Computed values

| Crystal | Symmetry | Case | Method | Remark | Result | observed |
|---|---|---|---|---|---|---|
| triclinic Nb2As4O11 | P-1 | - | G0W0 with spin-orbit coupling | - | computed VBM–CBM gap 4.7 eV | - |
| cubic Hf3GeO8 | P-43m | - | r2SCAN | - | computed VBM–CBM gap 4.9 eV | - |
| Ti3N2 | R-3c | (01-15) surface | r2SCAN | - | work function 3.2 eV | - |
| tetragonal AuSc3O | I4/mcm | (100) slab | r²SCAN+rVV10 | - | E_surf 1.8 J m-2 | - |
| hexagonal FeBrCl | P63mc | - | HSE06 | - | computed minimum direct band gap 3.66 eV; computed SOC-corrected band gap 3.66 eV | - |
| hexagonal In4Au3Sr2 | P-62m | - | r2SCAN | - | width of the photon-energy interval showing hyperbolic behaviour 0.00 eV; chroma √(a*² + b*²) 3; L* value 81; CIELAB a* -1; colour coordinate b* -2; lowest of the three principal plasma energies 2.04 eV | - |
| cubic InTi3B | Pm-3m | - | r2SCAN | - | shear modulus G 101 GPa; Young's modulus 241 GPa | - |
| tetragonal Ir4Y5Ge10 | P4/mbm | (110) slab | r2SCAN | - | E_surf 1.3 J m-2 | - |
| Ag2S | P212121 | - | G0W0 from r²SCAN | - | electron IMFP at 5 eV (G0W0) 2.5 nm; G0W0 hole lifetime at 2 eV 13.9 fs; hole IMFP at 2 eV (G0W0) 3.8 nm | - |
| chalcopyrite InCuSe2 | I-42d | (102) slab | r²SCAN+rVV10 | - | E_surf 0.6 J m-2 | - |
| pyroxene-type GaBiO3 | - | - | AMSET without the carriers' screening of phonons (r²SCAN's bands fitted to HSE06's, with spin-orbit coupling) | - | polar optical phonon (POP) fraction of intrinsic hole scattering at 600 K 99 %; AMSET peak σS² along the most favorable axis divided by σS² along the least favorable axis at equal p-type doping and 600 K 3.7; peak thermoelectric power factor (PF) for holes along the most favorable axis calculated with AMSET at 600 K 5.4 μW/(cm K²); hole conductivity σ_p from AMSET (10¹⁹ holes/cm³, 600 K) 2 S/cm; AMSET-calculated mobility at 600 K for a hole concentration of 10¹⁹ cm⁻³ 1 cm²/Vs | - |
| ilmenite-type MgGeO3 | - | temperature: 600 | r2SCAN | - | lattice thermal conductivity along the most conductive direction at 600 K (BTE, r2SCAN) 8.27 W/m-K; average lattice thermal conductivity κ_L at 600 K without isotope scattering (Boltzmann transport equation, r2SCAN) 7.81 W/m-K; Γ_4ph/Γ_total of heat-carrying phonons at 600 K (r2SCAN, BTE) 6.2 %; phonon mean free path at which the normalized cumulative κ_L reaches 0.5 (BTE with r2SCAN, T = 600 K) 23.9 nm; r2SCAN-BTE κ_l ∥ a at 600 K 8.27 W/m-K; phonon thermal conductivity along b at 600 K from r²SCAN Boltzmann transport calculations 8.27 W/m-K | - |
| tetragonal ZnCdMg2Se4 | I-42m | - | an independent-particle absorption spectrum (r²SCAN+rVV10, shifted to G0W0's gap) | - | Abbe no. 17.0; photon energy at which the absorption coefficient reaches 1 μm⁻¹ 3.32 eV; Δn(ω→0) in the IPA 0.015; spread of the absorption onset energy E_onset between polarisations 0.02 eV; index of refraction n(λ → ∞) at the independent-particle level 2.20; ε_∞ (IPA) 4.82 | - |
| ErAl3(BO3)4 | R32 | - | full matrix elements in PBEsol, on HSE06's bands | - | μ_n computed using full matrix elements 4 cm²/Vs; μ_p (full-matrix-element calculation) 0.0 cm²/Vs | - |
| orthorhombic IrV | - | - | r2SCAN | - | mean atomic volume 14 Å^3/atom | volume = 13.67 Å³/atom (diffraction) |
| tetragonal ScDySb | P4/nmm | - | r²SCAN, from the optical spectrum | - | Drude plasma frequency 2.95 eV | - |
| LiLa3MnO7 | P21/m | (001) surface | r2SCAN | - | ionisation energy 4.5 eV | - |
| ZnNi9O10 | P-1 | - | r²SCAN+U | - | phonon mean free path at 50% cumulative lattice thermal conductivity at room temperature (BTE, r2SCAN+U) 89.2 nm; four-phonon scattering fraction for heat-carrying modes at room temperature from the Boltzmann transport equation with r2SCAN+U 5.9 %; Δκ_lat/κ_lat on full isotopic enrichment of every element (r2SCAN+U, 300 K) 2.6 % | - |
| HfZr7 | P-6m2 | (11-22) surface | r2SCAN | - | work function 3.3 eV | - |
| orthorhombic Cr3BO6 | Pnma | (111) slab | r2SCAN | may be polar | E_surf 1.8 J m-2 | - |
| tetragonal CuCaSi4O10 | P4/ncc | - | r²SCAN+U | - | phonon mean free path at 50% cumulative lattice thermal conductivity at room temperature (BTE, r2SCAN+U) 2.3 nm; four-phonon scattering fraction for heat-carrying modes at room temperature from the Boltzmann transport equation with r2SCAN+U 28.5 % | - |
| delafossite CuFeO2 | R-3m | - | r²SCAN+U | - | shear modulus G 50 GPa; Young's modulus 135 GPa | - |
| trigonal SnInSb | P3m1 | - | r2SCAN | only rough, in a semimetal | second-largest principal plasma energy ħω_p as a fraction of the largest 1 | - |
| chalcopyrite BeSiAs2 | - | - | G0W0 with spin-orbit coupling | - | computed VBM–CBM gap 1.8 eV | - |
| Rh2As | Fm-3m | - | PBEsol | - | total magnetic moment per atom 0.0 μ_B/atom | - |
| InSn2S4 | R-3m | - | r2SCAN | - | ρ 4.77 g/cm3; energy relative to competing phases 85 meV/atom; crystal binding energy relative to isolated atoms 3.47 eV per atom; density of states at the Fermi level 0.39 per eV per atom | - |
| orthorhombic Ra2Si | Pnma | (001) slab | r2SCAN | - | E_surf 0.4 J m-2 | - |
| kappa-phase Mo4Hf9B | - | - | r²SCAN+rVV10 | - | bulk modulus B 153 GPa | - |
| tetragonal NbCs4O4 | I-4 | (130) slab | r²SCAN+rVV10 | - | E_surf 0.1 J m-2 | - |
| tetragonal Ni5MnAs | P4/mmm | - | r²SCAN+rVV10 | - | mean atomic volume 12 Å^3/atom | - |
| trigonal Nb6Li3O11 | P-3m1 | - | r2SCAN | - | shear modulus G 66 GPa; Young's modulus 168 GPa | - |
| orthorhombic TaCsB2O6 | Pmn21 | - | r2SCAN | - | computed VBM–CBM gap 4.0 eV | - |